Calculated properties

At the PBE level, cubic antiperovskite Ca3NAs shows an average volume per atom of 21.7 Å3/atom. In experiments on Ca3NAs (Pnma), the volume is 21.54 Å³/atom (diffraction).

According to WC, tetragonal KLaSn2O6 in P4/mmm, tetragonal (at 2.5 GPa) has an average volume per atom of 13.5 Å3/atom.

At the rVV10 level, orthorhombic PdTe2 in Pbca, orthorhombic shows an average volume per atom of 25.8 Å3/atom. In the lab, PdTe2 (P-3m1) shows a volume of 23.90 Å³/atom (113 K, diffraction).

At the PBE level, cubic W7Co in Im-3m, cubic shows an average volume per atom of 15.6 Å3/atom.

According to MACE-MPA-0 (machine-learned potential), monoclinic Li3Cu4NbO8 in C2/m, monoclinic has an average volume per atom of 10.1 Å3/atom.

According to PBE+U, orthorhombic NaMn2Ga3O8 in Pmna, orthorhombic has an average volume per atom of 11.2 Å3/atom.

At the PBEsol level, cubic Cs2HgBiF6 in Fm-3m, cubic (at 2 GPa) shows an average volume per atom of 20.9 Å3/atom.

At the PBE level, Ga4PAs3 in Amm2 (+2.4% uniaxial strain along [100]) shows an average volume per atom of 23.3 Å3/atom.

At the PBEsol level, hexagonal TaWCo6 in P-6m2, hexagonal (-2% uniaxial strain along [0001]) shows an average volume per atom of 11.2 Å3/atom.

According to PBEsol, trigonal HfNb2Mo3N6 in P3m1, trigonal (-1.5% uniaxial strain along [1-100]) has an average volume per atom of 10.3 Å3/atom.

At the LDA level, rhombohedral Cs2HF in R-3m, rhombohedral shows an average volume per atom of 27.1 Å3/atom.

At the PBEsol level, TiMo5 in P2/m shows an average volume per atom of 15.3 Å3/atom.

At the r²SCAN+rVV10 level, alpha-GeTe in R3m shows an average volume per atom of 27.1 Å3/atom. Experiment gives GeTe (Fm-3m) a volume of 27.16 Å³/atom (diffraction).

At the PBE level, monoclinic PtNi3GeSi3 in Pm, monoclinic (+3% uniaxial strain along [001]) shows an average volume per atom of 13.6 Å3/atom.

At the MACE-MPA-0 (machine-learned potential) level, hexagonal ZrMoN2 in P-6m2, hexagonal shows an average volume per atom of 11.2 Å3/atom.

According to LDA, MnP-type CrP in Pnma has an average volume per atom of 11.5 Å3/atom. In experiments on it, the volume is 12.47 Å³/atom (diffraction).

According to PBEsol, In3ScO6 in R3 (-0.75% biaxial strain in the (0001) plane) has an average volume per atom of 12.4 Å3/atom.

At the PBE level, tetragonal PdCoNi6 in P4/mmm, tetragonal shows an average volume per atom of 11.5 Å3/atom.

At the PBEsol level, TaNi3Cu3Ga in Pmmm (-1.6% uniaxial strain along [100]) shows an average volume per atom of 12.0 Å3/atom.

At the Tersoff (force field) level, SiC3 in Imm2 (+3% uniaxial strain along [100]) (remark: doubtful: it relaxed to a cell whose proportions differ from the given one's by over 8%) shows an average volume per atom of 8.6 Å3/atom.

At the BLYP level, trigonal ScGaN2 in P3m1, trigonal (+2% biaxial strain in the (11-20) plane) shows an average volume per atom of 14.1 Å3/atom.

According to MACE-MPA-0+D3(BJ) (machine-learned potential), triclinic MnReS4 in P-1, triclinic (-2.25% uniaxial strain along [001]) has an average volume per atom of 17.3 Å3/atom.

According to PBEsol, monoclinic Hf2TiC3 in P2/m, monoclinic (-2.4% biaxial strain in the (001) plane) has an average volume per atom of 11.1 Å3/atom.

At the GFN1-xTB (tight binding) level, monoclinic InAl3P2As2 in Pm, monoclinic (+1.6% biaxial strain in the (001) plane) shows an average volume per atom of 23.0 Å3/atom.